First-principles data

Task: estimate the DFT-HSE06 result for CuAl2-type iron digermanide.
Answer: average volume per atom 14.8 A^3/atom

Task: estimate the optB88-vdW result for iridium dioxide in No. 136.
Answer: average volume per atom 10.9 A^3/atom
As measured, it has a volume of 10.68 Å³/atom (diffraction).

Task: estimate the revTPSS result for Ba3ClInS4 in No. 140.
Answer: average volume per atom 28.1 A^3/atom
When it is measured, the volume is 27.93 Å³/atom (296 K, diffraction).

Q: What does vdW-DF-cx give for LiCaAlF6 in P-31c?
A: The average volume per atom is 11.8 A^3/atom.
Measurements on LiCaAlF6 (P-31c) find a volume of 11.63 Å³/atom (diffraction).

Q: What does r2SCANh give for distorted inverse spinel lithium copper vanadate?
A: The average volume per atom is 10.1 A^3/atom.
As measured, it has a volume of 10.26 Å³/atom (diffraction).

Q: What does rVV10 give for wurtzite-stannite CdCu2S4Si?
A: The average volume per atom is 19.8 A^3/atom.
Measurements on CdCu2S4Si (Pmn21) find a volume of 19.24 Å³/atom (diffraction).

Q: What does DFT-PBE give for lanthanum oxytelluride in No. 139?
A: The average volume per atom is 22.6 A^3/atom.
As measured, it has a volume of 22.26 Å³/atom (diffraction).

Task: estimate the PBE+D3 result for cubic mercuric telluride in No. 216.
Answer: average volume per atom 35.0 A^3/atom
Experimentally, it has a volume of 33.50 Å³/atom (diffraction).